Calculated properties

With MACE-MPA-0 (machine-learned potential), we obtain for Hf$_2$ZrGeO$_8$ (No. 10) (under biaxial strain of -0.5% in the (001) plane) a V/N of 12.1 Å³ per atom.

Calculations on PtGeSTe (No. 160) with r²SCAN yield a V/N of 20.1 Å³ per atom.

With GGA-PBEsol, we obtain for Si2GeO6 (C222) (+0.8% uniaxial strain along [100]) a V/N of 14.7 Å³ per atom.

Calculations on GeZnSe$_2$ (No. 99) (at a pressure of 6 GPa) with DFT-LDA yield a V/N of 18.6 Å³ per atom.

Experiment gives NaAlH4 (I41/a) a volume of 11.92 Å³/atom (diffraction). Calculations on sodium aluminium hydride (No. 88) with PBE+D3 yield a V/N of 11.2 Å³ per atom.

With MACE-MPA-0+D3(BJ) (machine-learned potential), we obtain for AlB$_7$N$_8$ (No. 44) (at a pressure of 1.5 GPa) a V/N of 9.5 Å³ per atom.

With AM05, we obtain for Ca3PBi (P-6m2) a V/N of 35.9 Å³ per atom.

In the lab, unstrained Fe (Im-3m) shows a volume of 11.73 Å³/atom (diffraction). Calculations on elemental iron (No. 139) (under biaxial strain of +2.4% in the (001) plane) with GGA-PBEsol yield a V/N of 10.4 Å³ per atom.

Calculations on Mn$_3$HgTe$_4$ (No. 215) (at a pressure of 2 GPa) with SevenNet-0 (machine-learned potential) yield a V/N of 31.8 Å³ per atom.

Calculations on TaNbO5 (Pmn21) (+2.4% biaxial strain in the (001) plane) with PET-MAD-S 1.6 (machine-learned potential) yield a V/N of 14.3 Å³ per atom.

Calculations on Ti2PtPdSi2 (Pmn21) (+1% biaxial strain in the (100) plane) with PET-OMAD-S (machine-learned potential) yield a V/N of 14.6 Å³ per atom.

Calculations on InAl$_2$P$_2$Sb (No. 156) with r²SCAN+D3(BJ)-ATM yield a V/N of 24.7 Å³ per atom.

Calculations on CuCdScO3 (P3m1) (at 8 GPa) with r²SCAN yield a V/N of 11.2 Å³ per atom.

In experiments on SnO2 (P42/mnm), the volume is 11.92 Å³/atom (diffraction). With DFT-LDA, we obtain for fluorite-type stannic oxide (No. 225) a V/N of 10.7 Å³ per atom.

With GFN1-xTB (tight binding), we obtain for WNb$_3$Se$_7$Te (No. 156) a V/N of 17.7 Å³ per atom.

Calculations on Ga$_2$NP (No. 160) (at a pressure of 6 GPa) with GGA-PBE yield a V/N of 15.3 Å³ per atom.

Calculations on HfTiN2 (Pmmn) (-0.75% biaxial strain in the (001) plane) with GGA-PBE yield a V/N of 10.6 Å³ per atom.

Calculations on CoAsP (No. 4) (under biaxial strain of -2.4% in the (001) plane) with GGA-PBE yield a V/N of 14.0 Å³ per atom.

Experimentally, Zn (P63/mmc) has a volume of 15.21 Å³/atom (diffraction). Calculations on Zn (P6/mmm) with PET-OMAD-S (machine-learned potential) yield a V/N of 14.5 Å³ per atom.

With GGA-PBEsol, we obtain for TaNbMo$_2$ (No. 44) a V/N of 16.3 Å³ per atom.

Calculations on Ti$_3$VSi$_4$ (No. 47) with GGA-PBE yield a V/N of 14.3 Å³ per atom.

Experimentally, ReO3 (Pm-3m) at ambient pressure has a volume of 13.02 Å³/atom (diffraction). Calculations on cubic rhenium(VI) oxide (No. 221) (at a pressure of 5 GPa) with AM05 yield a V/N of 13.0 Å³ per atom.

With PET-OMat-S (machine-learned potential), we obtain for RuCu$_3$ (No. 123) a V/N of 12.4 Å³ per atom.

With GGA-PBEsol, we obtain for V2MnFe (P4/mmm) a V/N of 11.4 Å³ per atom.

In the lab, PbTe (Fm-3m) shows a volume of 33.61 Å³/atom (298 K, diffraction). With GGA-PBE, we obtain for rocksalt lead(II) telluride a V/N of 35.5 Å³ per atom.

With GGA-PBE, we obtain for GaAlS$_3$ (No. 31) a V/N of 23.7 Å³ per atom.

Calculations on Ge$_2$SiN$_4$ (No. 11) (under biaxial strain of +1.6% in the (001) plane) with DFT-LDA yield a V/N of 11.7 Å³ per atom.

Calculations on InAlN$_2$ (No. 156) with rSCAN yield a V/N of 12.9 Å³ per atom.

When unstrained SiC (R3m) is measured, the volume is 10.34 Å³/atom (diffraction). With PET-OMat-S (machine-learned potential), we obtain for rock-salt SiC (Fm-3m) (+1.2% uniaxial strain along [111]) a V/N of 8.5 Å³ per atom.

With r²SCAN, we obtain for Sn3Si2Ge5 (R3m) (+1.6% uniaxial strain along [0001]) a V/N of 26.1 Å³ per atom.

With PET-OMAD-S (machine-learned potential), we obtain for SnSiGe$_2$ (No. 6) (-1% strain applied along the [001] axis) a V/N of 24.4 Å³ per atom.

With GGA-PBEsol, we obtain for Zn$_2$SnSiO$_6$ (No. 146) (under biaxial strain of +2.4% in the (0001) plane) a V/N of 10.5 Å³ per atom.